DFT results

Formula  Symmetry  System  Theory  Remark  Result  observed
MnCoNi2  Pmmm  (010) in-plane biaxial strain of +0.5%  DFT-PBEsol  -  DOS within ~0.4 eV of EF 1.275 states/eV per atom; maximum spin magnetic moment on a single atom 2.872 μB; strain energy per atom 0.383 meV atom⁻¹; half-trace of the in-plane stress tensor (compression negative) 1.241 GPa  -
L12 MnNi3  Pm-3m  -1% axial strain in the [111] direction  DFT-PBE  -  net magnetization 1.20 μB/atom  unstrained MnNi3 (Cu3Au type, Pm-3m): saturation moment per atom = 1.1 μB (0 K, ordered)
delafossite silver aluminum oxide  R-3m  -3.6% axial strain in the [0001] direction  DFT-PBEsol  -  V/N 10.7 Å3/atom  unstrained AgAlO2 (P63/mmc): volume = 11.09 Å³/atom (diffraction)
ordered Mg0.4Zn0.6O  R3m  -  SevenNet-0 (machine-learned potential)  -  minimum optical phonon frequency ω_min at the Γ point (imaginary modes negative) 60.95 1/cm  -
GeSSe  -  2D sheet  DFT-PBEsol  doubtful  electron affinity (EA) 5.89 eV  -
ordered Sn0.2Ge0.8S0.2Se0.8  C2/m  (001) in-plane biaxial strain of +1.5%  PET-OMAD-S (machine-learned potential)  -  V/N 22.3 Å3/atom  -
YIn2Cu3O6  C2/m  -  DFT-PBEsol  -  V/N 14.2 Å3/atom  -
MgPbF6  P4/mmm  at a pressure of 1.5 GPa  DFT (r2SCAN)  -  a 4.145 Å; c 8.050 Å; ρ_calc 4.147 g/cc; average nearest-neighbor distance ⟨dNN⟩ 2.041 Å; minimum distance from Pb to its nearest neighbors 2.018 Å; maximum distance from Pb to its first-shell neighbors 2.073 Å  -
cubic lead titanium oxide  -  Pm-3m starting model  DFT-PBE  -  V/N 12.5 Å3/atom  PbTiO3 (P4mm): volume = 12.68 Å³/atom (298 K, diffraction)
ordered Pt2Ge1.5Si1.5  P-6m2  -  PET-MAD-S 1.6 (machine-learned potential)  without LO-TO splitting  highest optical phonon frequency at Γ 289 1/cm  -
Hf2ZrSSe5  P3m1  -  DFT (r2SCAN)  doubtful: it includes the strain energy of another functional's geometry  enthalpy of formation -1.60 eV/atom  -
ordered Ga0.4Al0.6P0.2As0.8  I-4m2  -  DFT-PBEsol  -  enthalpy of formation -0.41 eV/atom  -
α-trimagnesium diantimonide  -  lattice fixed to that of Mg3Bi2  DFT-PBEsol  -  bulk elastic modulus 34 GPa  unstrained Mg3Sb2 (trigonal CaAl2Si2-type, P-3m1): bulk modulus = 38 GPa (300 K, equation of state fit to powder XRD)
ordered Hf0.75Ti0.25N  R-3m  -  MACE-MPA-0 (machine-learned potential)  -  V/N 11.2 Å3/atom  -
Ti3Nb2Al3  P63/mcm  (10-10) in-plane biaxial strain of -0.75%  DFT-PBEsol  -  c 5.127 Å; ρ_calc 5.062 g/cc; average nearest-neighbor distance ⟨dNN⟩ 2.642 Å; minimum distance from Ti to its nearest neighbors 2.662 Å; maximum distance from Ti to its first-shell neighbors 3.315 Å; strain perpendicular to the (10-10) plane 0.819 %  -
HfNbTiO6  P3m1  -  MACE-MPA-0 (machine-learned potential)  without LO-TO splitting  highest optical phonon frequency at Γ 557 1/cm  -
Bi2TeO6  R-3  -  DFT-PBEsol  -  enthalpy of formation -1.19 eV/atom  -
lithium tellurite  C2/c  (001) in-plane biaxial strain of -3.6%  HSE06@PBE  -  theoretical Eg^dir 4.624 eV  -
NbWSe4  -  sheet  DFT-PBE  -  E_vac − EF 5.30 eV  -
Li6SiWTe8  P-42m  +1.6% biaxial strain parallel to (001), zero out-of-plane strain  r²SCAN+rVV10  -  strain energy per atom 1.068 meV atom⁻¹; half-trace of the in-plane stress tensor (compression negative) 0.303 GPa  -
K  Im-3m  -  PBEsol+SOC  -  theoretical electronic band gap 0.00 eV  band gap = 0 eV (bcc, a metal, no gap)
Al3PAs2  P3m1  (0001) in-plane biaxial strain of +1%  WC  -  theoretical Eg^dir 1.968 eV  -
FePd6Au  P4/mmm  (110) in-plane biaxial strain of +0.5%  EAM (force field)  -  V/N 14.7 Å3/atom  -
CSi11  Cm  -  PET-OMat-S (machine-learned potential)  -  enthalpy of formation 0.10 eV/atom  -
cubic lead hafnium oxide  -  at a pressure of 5 GPa  DFT-PBEsol  -  longitudinal sound velocity vl (polycrystalline) 5.546 km/s; transverse sound velocity vt of the polycrystalline aggregate 3.008 km/s; θD from the mean sound velocity 418.6 K  -
Ta4Nb3C7  R-3m  +2% biaxial strain parallel to (0001), zero out-of-plane strain  DFT-PBE  -  average nearest-neighbor distance ⟨dNN⟩ 2.262 Å; minimum distance from Nb to its nearest neighbors 2.268 Å; maximum distance from Nb to its first-shell neighbors 2.285 Å  -
Ag2CoAl  Fm-3m  -  PET-OMat-S (machine-learned potential)  -  enthalpy of formation 0.16 eV/atom  -
TeSMo2O12  I4mm  -  HSE06@PBE  -  theoretical electronic band gap 2.71 eV  -
W2Se3Te  P21/m  -  HSEsol  doubtful: it includes the strain energy of another functional's geometry  E − E(Pmn21 ordering) -0.230 meV atom⁻¹  -
LiCaSnNbO6  F-43m  -  MACE-MPA-0 (machine-learned potential)  -  enthalpy of formation -2.36 eV/atom  -
MoTaS3Se  P-6m2  lattice fixed to that of MoReS3Se  DFT-PBE  doubtful: the average over energy may be far from the value at the Fermi level itself, and can even change the other way  DOS within ~0.4 eV of EF 0.404 states/eV per atom  -
ordered Ge0.5Si0.5O2  P63  at a pressure of 12 GPa  rigid-ion Morse (force field)  -  V/N 14.7 Å3/atom  -